triclinic Na5LiSi2O7 in #1 by HSE -> computed band gap 5.09 eV
tetragonal ZnCN2 in #122 by r2SCAN+rVV10 -> computed band gap 3.81 eV [experiment: band gap = 4.32 eV (indirect gap)]
orthorhombic Na2Te2O7 in #74 by r²SCAN -> computed band gap 1.61 eV
monoclinic Cs2MnP2O7 in #8 by r2SCAN+U -> computed band gap 3.73 eV
monoclinic BaPb3F8 in #6 by an optimally tuned hybrid with spin-orbit coupling -> computed band gap 6.81 eV
Li2MgSiO4 in I-42m by DD-r2SCANH -> computed band gap 9.02 eV
antiperovskite Mg3SbN by HSE -> computed band gap 1.43 eV [experiment: Mg3SbN (Pm-3m): smallest direct gap = 1.3 eV (film, 295 K, optical absorption onset)]
tetragonal MgMnTe2 in #122 by GGA-PBE -> computed band gap 1.72 eV
tetragonal V2Rh3PtGe2 in #115 by GGA-PBE -> computed band gap 0.00 eV
trigonal K3La3Te2S4 in #164 by HSE -> computed band gap 1.78 eV
SrCdBiH in R-3m by r2SCANh -> computed band gap 0.93 eV
rock-salt InN in Fm-3m by r²SCAN -> computed band gap 0.44 eV [experiment: InN (P63mc): band gap = 0.7 eV (300 K, direct)]
3R-LaCuO2 by HSE -> computed band gap 3.87 eV
BaSr2TeO6 in I-4 by r²SCAN -> computed band gap 4.17 eV [experiment: BaSr2TeO6 (phase not stated): optical gap = 5.17 eV (powder, doped with Dy3+, x = 0.06, diffuse reflectance Tauc plot)]
orthorhombic SrTi2O5 in #59 by DD-r2SCANH with spin-orbit coupling -> computed band gap 6.05 eV
tetragonal CsAuTe in #139 by HSEsol -> computed band gap 1.86 eV
orthorhombic Rb3BO3 in #63 by GGA-PBE -> computed band gap 1.94 eV
trigonal Mn2Fe(CN)6 in #162 by r²SCAN -> computed band gap 3.24 eV
TlRa2PaO6 in R-3 by HSE -> computed band gap 3.98 eV
TlAs in P21/c by HSE -> computed band gap 0.00 eV
tetragonal TiNi3P in #129 by r2SCAN+rVV10 -> computed band gap 0.00 eV
triclinic PBr2Cl in #2 by r2SCAN+D4 -> computed band gap 3.48 eV
Sr3Mg2Cu2P4 in P-3m1 by r²SCAN -> computed band gap 0.50 eV
monoclinic Ba2YCuS4 in #12 by HSE -> computed band gap 1.73 eV